Compound; Space group; Case; Method; Volume [A^3/atom]; measured
Hf3TiIn; Imm2; -; PBEsol; 20.5; -
Sr2RhGa; R3m; -; HSE06; 33.0; -
ZnSiN2; I-42d; -2% biaxial strain in the (110) plane; r2SCAN; 10.0; -
Cu2CdGeSSe3; Cm; -; LDA; 21.7; -
Mg2CdZnS4; Cm; -; vdW-DF3-opt1; 22.3; -
TaNbSi; Fmmm; -; SevenNet-l3i5 (machine-learned potential); 16.4; -
alpha-cristobalite aluminum phosphate; -; -; HSE06; 15.8; AlPO4 (P3221): volume = 12.88 Å³/atom (298 K, diffraction)
CaLaS2; R-3m; -; PET-OMat-S (machine-learned potential); 24.3; -
Sc2Ru2Al; Immm; ε_biax = -0.8% in the (001) plane; PET-OMat-S (machine-learned potential); 17.7; -
V3AlC2; P63/mmc; -; MS0; 10.9; -
YLu2F3Br6; C2/m; ε_[001] = +1%, uniaxial; PET-OMAD-S+D3(BJ) (machine-learned potential); 26.1; -
Ac2YTl3Te6; C2/m; ε_biax = +1% in the (010) plane; r2SCAN; 39.4; -
Pb6S5Te; C2/m; -; B1WC; 26.8; -
TaTi3C4; Pm-3m; -; PBEsol; 10.2; -
InGa2AsSb2; P3m1; -; MS0; 28.8; -
NbMoRu; P4/nmm; -; LDA; 15.4; -